Calculated properties

Within r2SCAN meta-GGA, hexagonal Ru$_5$Pt$_3$ [#187] is found to have an a of 2.722 Å, a lattice constant c of 17.73 Å, a D$_{calc}$ of 15.92 g/cm^3 and an avg. NN distance r$_{NN}$ of 2.646 Å.
Within r2SCAN meta-GGA, orthorhombic ordered Si$_{0.5}$Ge$_{0.5}$ [#51] is found to have an a of 3.922 Å, a lattice constant b of 3.927 Å, a lattice constant c of 5.541 Å, a D$_{calc}$ of 3.920 g/cm^3, an avg. NN distance r$_{NN}$ of 2.385 Å and a minimum first-shell coordination distance d$_{min}$ of Ge of 2.401 Å.
hexagonal Sc$_3$Si$_5$ [#189] was studied in r2SCAN meta-GGA, where its a equals 6.299 Å, its lattice constant c equals 3.886 Å, its D$_{calc}$ equals 3.423 g/cm^3 and its avg. NN distance r$_{NN}$ equals 2.546 Å.
Within r2SCAN meta-GGA, Rb2LiIrBr6 [P-3m1] (+1.2% biaxial strain in the (11-20) plane) is found to have an a of 7.454 Å, a lattice constant c of 6.520 Å, a D$_{calc}$ of 4.534 g/cm^3, an avg. NN distance r$_{NN}$ of 2.748 Å, a minimum first-shell coordination distance d$_{min}$ of Br of 2.512 Å and a maximum first-shell Br–neighbour separation r$_{max}$ of 2.719 Å.
Within DFT (PBEsol), orthorhombic PrInSe$_2$ [#38] is found to have an a of 4.369 Å, a lattice constant b of 4.027 Å, a lattice constant c of 11.13 Å, a D$_{calc}$ of 7.018 g/cm^3 and an avg. NN distance r$_{NN}$ of 2.818 Å.
Within HSE06+D3, trigonal HfSnSSe$_3$ [#156] (1 GPa) is found to have an a of 3.715 Å, a lattice constant c of 12.14 Å, a D$_{calc}$ of 6.481 g/cm^3, an avg. NN distance r$_{NN}$ of 2.629 Å, a minimum first-shell coordination distance d$_{min}$ of Sn of 2.578 Å and a maximum first-shell Sn–neighbour separation r$_{max}$ of 2.665 Å.
Within HSE06 hybrid DFT, tetragonal CdAs$_2$ [#98] (+0.8% uniaxial strain parallel to [001]) is found to have an a of 8.038 Å, a lattice constant c of 4.745 Å, a D$_{calc}$ of 5.681 g/cm^3, an avg. NN distance r$_{NN}$ of 2.534 Å, a minimum first-shell coordination distance d$_{min}$ of Cd of 2.731 Å and a maximum first-shell Cd–neighbour separation r$_{max}$ of 2.731 Å. In experiments on unstrained CdAs2 (tetragonal, I4122), a = 7.954, c = 4.678 Å (300 K) and the density is 5.88 g/cm³.
Within HSE06 hybrid DFT, monoclinic Mg$_2$Sc$_2$MoWO$_8$ [#12] (15 GPa) (remark: not the ground state) is found to have an a of 10.34 Å, a lattice constant b of 6.183 Å, a lattice constant c of 5.606 Å, a D$_{calc}$ of 6.008 g/cm^3, an avg. NN distance r$_{NN}$ of 1.952 Å and a minimum first-shell coordination distance d$_{min}$ of Mg of 1.897 Å.
triclinic Mg$_6$SO$_3$Se$_2$ [#1] was studied in r2SCAN meta-GGA, where its a equals 6.189 Å, its lattice constant b equals 6.218 Å, its lattice constant c equals 6.414 Å, its D$_{calc}$ equals 3.070 g/cm^3, its avg. NN distance r$_{NN}$ equals 2.112 Å and its minimum first-shell coordination distance d$_{min}$ of S equals 2.368 Å.
monoclinic Sc$_2$GaAlN$_4$ [#10] (+1% uniaxial strain parallel to [100]) was studied in r2SCAN meta-GGA, where its a equals 5.305 Å, its lattice constant b equals 3.068 Å, its lattice constant c equals 5.351 Å, its D$_{calc}$ equals 4.936 g/cm^3, its avg. NN distance r$_{NN}$ equals 2.136 Å and its minimum first-shell coordination distance d$_{min}$ of Sc equals 2.197 Å.
Within r2SCAN meta-GGA, Zn2Au2LaMg [P-3m1] is found to have an a of 4.486 Å, a lattice constant c of 7.053 Å, a D$_{calc}$ of 9.295 g/cm^3 and an avg. NN distance r$_{NN}$ of 2.765 Å.
Al3BP3As [Pmm2] (+0.75% biaxial strain in the (001) plane) was studied in r2SCAN meta-GGA, where its a equals 3.738 Å, its lattice constant b equals 7.578 Å, its lattice constant c equals 5.310 Å, its D$_{calc}$ equals 2.866 g/cm^3, its avg. NN distance r$_{NN}$ equals 2.217 Å and its minimum first-shell coordination distance d$_{min}$ of As equals 2.400 Å.
Within r2SCAN meta-GGA, tetragonal Zr$_4$PtCu [#123] is found to have an a of 3.302 Å, a lattice constant c of 10.86 Å, a D$_{calc}$ of 8.747 g/cm^3, an avg. NN distance r$_{NN}$ of 2.877 Å and an average distance between Cu and its 8 nearest neighbours of 2.874 Å.
Within r2SCAN meta-GGA, KInC2O6 [R-3] (-0.8% biaxial strain in the (0001) plane) is found to have an a of 4.923 Å, a lattice constant c of 18.77 Å, a D$_{calc}$ of 3.463 g/cm^3, an avg. NN distance r$_{NN}$ of 1.514 Å, a minimum first-shell coordination distance d$_{min}$ of K of 2.707 Å and a maximum first-shell K–neighbour separation r$_{max}$ of 2.707 Å.
Within r2SCAN meta-GGA, NbIr [P4/mmm] (-0.8% biaxial strain in the (110) plane) is found to have an a of 2.866 Å, a lattice constant c of 3.840 Å, a D$_{calc}$ of 15.01 g/cm^3, an avg. NN distance r$_{NN}$ of 2.778 Å, a minimum first-shell coordination distance d$_{min}$ of Nb of 2.778 Å and a maximum first-shell Nb–neighbour separation r$_{max}$ of 2.866 Å. In the lab, unstrained NbIr (L1_0, P4/mmm) shows a density of 15.2 g/cm³. In the lab, unstrained NbIr (P4/mmm) shows a = 2.848, c = 3.859 Å (diffraction).
Within r2SCAN meta-GGA, Mg2CdZnTe4 [Amm2] is found to have an a of 4.520 Å, a lattice constant b of 9.064 Å, a lattice constant c of 12.81 Å, a D$_{calc}$ of 4.661 g/cm^3 and an avg. NN distance r$_{NN}$ of 2.731 Å.
MgVPb [P4/nmm] (at 4 GPa) was studied in r2SCAN meta-GGA, where its a equals 4.027 Å, its lattice constant c equals 7.090 Å, its D$_{calc}$ equals 8.158 g/cm^3, its avg. NN distance r$_{NN}$ equals 2.834 Å and its ⟨d⟩ from the Pb site to its 9 NNs equals 2.846 Å.
Within DFT (PBEsol), orthorhombic Si$_5$C$_3$ [#38] (8 GPa) is found to have an a of 2.738 Å, a lattice constant b of 6.433 Å, a lattice constant c of 10.47 Å, a D$_{calc}$ of 3.177 g/cm^3, an avg. NN distance r$_{NN}$ of 1.808 Å and a minimum first-shell coordination distance d$_{min}$ of Si of 1.833 Å.
monoclinic Rh$_2$Co$_3$Ni [#12] (+2% uniaxial strain parallel to [001]) was studied in r2SCAN meta-GGA, where its a equals 8.412 Å, its lattice constant b equals 2.589 Å, its lattice constant c equals 7.360 Å, its D$_{calc}$ equals 10.10 g/cm^3, its avg. NN distance r$_{NN}$ equals 2.525 Å and its minimum first-shell coordination distance d$_{min}$ of Rh equals 2.531 Å.
tetragonal ZrTiAs [#139] was studied in r2SCAN meta-GGA, where its a equals 3.783 Å, its lattice constant c equals 14.84 Å, its D$_{calc}$ equals 6.695 g/cm^3, its avg. NN distance r$_{NN}$ equals 2.714 Å and its average distance between Ti and its 8 nearest neighbours equals 2.685 Å. Experimentally, ZrTiAs (I4/mmm) has a = 3.793, c = 14.802 Å (La2Sb type).
Within r2SCAN meta-GGA, alpha-quartz SiO$_2$ is found to have an a of 4.925 Å, a lattice constant c of 5.423 Å, a D$_{calc}$ of 2.627 g/cm^3, an avg. NN distance r$_{NN}$ of 1.612 Å, a minimum first-shell coordination distance d$_{min}$ of O of 1.612 Å and a maximum first-shell O–neighbour separation r$_{max}$ of 1.617 Å. Measurements on it find a = 4.9, c = 5.4 Å (quartz, single crystal) and a density of 2.65 g/cm³ (α-quartz (low quartz)).
Within r2SCAN+D3(BJ), monoclinic ZrTiS$_4$Br$_4$ [#5] is found to have an a of 6.656 Å, a lattice constant b of 11.80 Å, a lattice constant c of 6.926 Å, a D$_{calc}$ of 3.853 g/cm^3, an avg. NN distance r$_{NN}$ of 2.379 Å and an angle between the a and c axes of the conventional cell of 111.6 deg.
Within r2SCAN meta-GGA, Cu3AsSe4 [I-42m] is found to have an a of 5.566 Å, a lattice constant c of 11.06 Å, a D$_{calc}$ of 5.638 g/cm^3, an avg. NN distance r$_{NN}$ of 2.393 Å, a minimum first-shell coordination distance d$_{min}$ of Cu of 2.380 Å and a maximum first-shell Cu–neighbour separation r$_{max}$ of 2.404 Å. In experiments on Cu3AsSe4 (I-42m), a = 5.57, c = 10.957 Å (298 K) and the density is 5.61 g/cm³.
Within r2SCAN meta-GGA, orthorhombic CoCuPd$_8$ [#65] (6 GPa) is found to have an a of 3.874 Å, a lattice constant b of 18.50 Å, a lattice constant c of 3.875 Å, a D$_{calc}$ of 11.65 g/cm^3, an avg. NN distance r$_{NN}$ of 2.637 Å and a minimum first-shell coordination distance d$_{min}$ of Pd of 2.569 Å.